Ni$_{3}$Si$_{7}$P$_{10}$ (C2, No. 5) by r2SCAN → ρ$_{calc}$ 3.29 g cm⁻³, cohesive energy E$_{c}$ 4.33 eV atom⁻¹
La$_{4}$BC$_{5}$ (P4/mmm, No. 123) by r2SCAN → frequency of the lowest-lying optical mode -22 cm⁻¹, highest Γ-point phonon frequency without LO–TO splitting 1506 cm⁻¹
PdBi$_{2}$ (Pa$\bar{3}$, No. 205) by isotropic Eliashberg theory in PBEsol → T$_{c}$ (isotropic Migdal–Eliashberg) 0.3 K [measured: PdBi2 (phase not stated): superconducting temperature = 1.7 K (lower-Tc of two crystal structures)]
Li$_{3}$ReO$_{5}$ (P$\bar{1}$, No. 2) by r2SCAN → largest principal effective mass of holes 40.7 m_e, energy separation to the next band at the valence band maximum 0.35 eV, minimum energy separation to the next conduction band for states near the CBM 0.13 eV, closest approach in energy of the top valence band to the next lower band around the VBM 0.14 eV, absolute CBM offset between spin channels 0.00 eV, absolute VBM offset between spin channels 0.00 eV
TlAlO$_{2}$ (R32, No. 155) by r2SCAN → ρ$_{calc}$ 7.36 g cm⁻³, E$_{hull}$ (compound itself excluded from the hull) -13 meV atom⁻¹, cohesive energy E$_{c}$ 5.17 eV atom⁻¹
LiSbSe$_{2}$ (Cm, No. 8) by HSE06 → calculated direct gap E$_{g}$^dir 0.30 eV
KNa2BP2 (P21/c) by r²SCAN+rVV10 → calculated bandgap energy 2.52 eV
chalcopyrite ZnSnP$_{2}$ (I$\bar{4}$2d, No. 122), temperature: 300, doping: 18 by r²SCAN's bands with HSE06's correction to the gap (with spin-orbit coupling) → calculated signed energy gap E$_{g}$ including SOC (negative for overlapping bands) 1.71 eV
SrGeN$_{2}$ (R$\bar{3}$m, No. 166) by r²SCAN+rVV10 → magnetization M 0.00 μB per atom
KLa2CuTeS3 (Cmcm) by PBEsol, harmonic → PBEsol-calculated frequency of the lowest-lying cell-doubling phonon (negative for an unstable mode) 10 cm⁻¹, PBEsol wavenumber of the highest mode at q = 0 with no LO-TO correction 297 cm⁻¹, PBEsol highest phonon frequency ω$_{max}$ 305 cm⁻¹, minimum PBEsol ω$_{opt}$ at Γ (< 0 if imaginary) -7 cm⁻¹
Zr2NbP3 (P63/mmc), wavelength: 633, thickness: 10 by PBEsol → yellowness (b*) 4, chroma 4, integrated solar absorptance A$_{sol}$ of an optically flat surface 40 %, visible light transmission (VLT) at 10 nm film thickness 29 %, spectral width of the hyperbolic region 0.00 eV, polarization-dependent reflectance difference (633 nm) 15 points
CaCl$_{2}$ (Pa$\bar{3}$, No. 205) by HSE06 → calculated bandgap energy 6.89 eV [measured: CaCl2 (Pnnm): band gap = 10.5 eV (single crystal, XPS and quantum yield)]
CaPbSb$_{2}$Br$_{4}$ (P3m1, No. 156) by r²SCAN+rVV10 → electron effective mass 0.36 m_e
LuAuSn (F$\bar{4}$3m, No. 216), element: Au by PBEsol, harmonic → minimum PBEsol ω$_{opt}$ at Γ (< 0 if imaginary) 131 cm⁻¹, PBEsol wavenumber of the highest mode at q = 0 with no LO-TO correction 143 cm⁻¹, PBEsol-calculated frequency of the lowest-lying cell-doubling phonon (negative for an unstable mode) 57 cm⁻¹, GGA-PBEsol frequency of the leading phonon instability (negative, 0 if absent) 0 cm⁻¹, PBEsol highest phonon frequency ω$_{max}$ 162 cm⁻¹, ⟨ω$_{ph}$⟩ from PBEsol 112 cm⁻¹
A15 Mo3Ga (Pm-3n) by isotropic Eliashberg theory in PBEsol → T$_{c}$ (isotropic Migdal–Eliashberg) 0.5 K [measured: superconducting temperature = 0.76 K]
ThSe (Fm-3m) by PBEsol with the coupling to phonons → γ 4.45 mJ/(mol K²)
MoSi (P4/nmm, No. 129), wavelength: 633, thickness: 10 by PBEsol, from the optical spectrum → Drude plasma energy ħω_p 3.76 eV
NaLi$_{2}$BN$_{2}$ (I4mm, No. 107) by r2SCAN → high-frequency dielectric constant 3.22, frequency of the lowest-lying optical mode 27 cm⁻¹, highest optical phonon frequency for q → 0 including the nonanalytic term 1829 cm⁻¹
ZrGeO4 (Cmmm) by r2SCAN → volume 11.1 Å³/atom [measured: ZrGeO4 (I41/a): volume = 10.41 Å³/atom (diffraction)]
WO$_{3}$ (Ima2, No. 46) by r²SCAN+U → volume 13.5 Å³/atom [measured: WO3 (P21/c): volume = 13.22 Å³/atom (diffraction)]
2H-WTe$_{2}$ by r2SCAN → high-frequency dielectric constant 14.45
Mg$_{2}$CdAsN (P4/mmm, No. 123) by r2SCAN → magnetization M 0.00 μB per atom
Sc2BeHg (Fm-3m) by PBEsol → volume 18.6 Å³/atom
Ti$_{3}$Rh$_{4}$ (R$\bar{3}$, No. 148) by r2SCAN → heat of formation -0.81 eV atom⁻¹